P₂Ru₂Y [I4/mmm]
functional: r2SCAN
density of states within about 0.2 eV of the Fermi level: 0.345 states/eV per atom
Drude plasma energy (mean over directions): 4.339 eV
Drude plasma energy (in the basal plane): 3.720 eV
Drude plasma energy (along c): 5.367 eV
resistivity times mean free path, ρλ (mean over directions): 15.65 10⁻¹⁶ Ω m²
resistivity times mean free path, ρλ (in the basal plane): 19.53 10⁻¹⁶ Ω m²

MoNbAl6 [Cmmm]
functional: r²SCAN-L
formation energy: -0.38 eV/atom

MoNiTa₂ [P4/mmm]
functional: HSE06
bulk modulus: 229 GPa

Pb₃Si₂Sn₃ [P3m1]
functional: r2SCAN
calculated band gap: 0.00 eV

vacancy-ordered double perovskite Br₆Cs₂Hf
functional: LDA
remark: doubtful: it includes the strain energy of another functional's geometry
formation energy: -2.01 eV/atom
lab value: formation enthalpy = -1793 kJ/mol (298 K)

BaCuZn2 [R3m]
functional: HSE06
lowest optical phonon at the zone centre (negative if imaginary): 49.58 cm⁻¹

KLiNaSb [R3m]
functional: PBEsol
density: 2.468 g/cm³
mean distance to the nearest neighbour: 3.064 Å
lattice constant a: 4.995 Å
lattice constant c: 17.82 Å
mean distance from the Sb site to its 6 nearest neighbours: 2.995 Å

YScGe2O7 [C2]
functional: LDA
remark: doubtful
hole mass (harmonic mean over directions): 2.037 m_e

GeInIr₂ [P4/mmm]
functional: MACE-MPA-0 (machine-learned potential)
shear modulus (Hill average): 51.58 GPa
Young's modulus (Hill average): 143.3 GPa
elastic constant C11: 337.2 GPa
elastic constant C12: 139.0 GPa
elastic constant C13: 161.4 GPa
elastic constant C33: 339.1 GPa

As₄Hf₃Ir₄Zr [P4̄3m]
functional: PBEsol
calculated band gap: 0.00 eV

DyO₄W [Cmmm]
functional: PET-OMat-S (machine-learned potential)
lowest optical phonon at the zone centre (negative if imaginary): -48.28 cm⁻¹

In₂MgRh₃ [P3̄m1]
functional: r2SCAN
formation energy: -0.60 eV/atom

In₅P₄Sb [I4̄]
functional: PET-OMat-S (machine-learned potential)
bulk modulus: 52 GPa

CN₂V₆ [P312]
functional: PBEsol+DMFT
largest lasting moment of a d shell in the paramagnet: 0.116 μB
largest instantaneous moment of a d shell: 1.803 μB
mass enhancement of the quasiparticles: 1.274

Zr3CN [R32]
functional: PBEsol
density of states within about 0.2 eV of the Fermi level: 0.758 states/eV per atom
shear modulus (Hill average): 99.27 GPa
Young's modulus (Hill average): 255.1 GPa
elastic constant C11: 324.1 GPa
elastic constant C12: 150.6 GPa
elastic constant C13: 119.5 GPa

CdF₂ [Pnma]
functional: r2SCAN
mean electronic relative permittivity: 2.849
long-wavelength refractive index (mean over directions): 1.688
lab value: CdF2 (Fm-3m): refractive index = 1.56 (at 589 nm, 298 K); CdF2 (fluorite, Fm-3m): electronic permittivity = 2.4

1T-Se₂Sn, (0001) plane strained biaxially by +3%
functional: r²SCAN+D3(BJ)
strain normal to the (0001) plane: -2.984 %

rock-salt InP [Fm3̄m], (110) plane strained biaxially by +1%
functional: LDA
volume: 20.1 Å³/atom
lab value: unstrained InP (F-43m): volume = 25.27 Å³/atom (diffraction)

Cu₃Li [Pmm2]
functional: optB88-vdW
density of states within about 0.2 eV of the Fermi level: 0.319 states/eV per atom

hexagonal Si₂W [P6₂22], -1% strain applied along the [11̄00] axis
functional: PBEsol
volume: 13.2 Å³/atom
lab value: unstrained Si2W (I4/mmm): volume = 13.48 Å³/atom (diffraction)

thortveitite-type Ge₂O₇Sc₂
functional: MS1
calculated band gap: 4.93 eV

Hg₃SnTe₅Zn [R3m]
functional: PBE0
calculated band gap: 1.20 eV

Cu₆IrSc [Fm3̄m]
functional: PET-MAD-S 1.6 (machine-learned potential)
remark: without LO-TO splitting
highest zone-center phonon: 265 cm-1

K5H4F [Immm]
functional: PBEsol
bulk modulus: 17 GPa

In₂Mg₆Sr [P4/mmm]
functional: SCAN
formation energy: -0.23 eV/atom

C₃Sc₅Zr [Cm]
functional: r²SCAN+rVV10
volume: 17.4 Å³/atom

K₃SeTaTe₃ [R3m], +2.4% strain applied along the [11̄00] axis
functional: PBEsol
calculated band gap: 1.26 eV

BaF₆Ti [Cmme]
functional: r2SCAN
formation energy: -3.85 eV/atom

Ti₃W [Cmcm]
functional: LDA
density of states within about 0.2 eV of the Fermi level: 1.577 states/eV per atom

Si₂Zr [Cmcm], (001) plane strained biaxially by -3%
functional: OFR2
volume: 15.9 Å³/atom
lab value: unstrained Si2Zr (Cmcm): volume = 16.79 Å³/atom (diffraction)

AuGaHf [F4̄3m]
functional: PBEsol
bulk modulus: 138 GPa

CSi₃ [Imm2]
functional: mBEEF
remark: doubtful: it includes the strain energy of another functional's geometry
formation energy: 0.46 eV/atom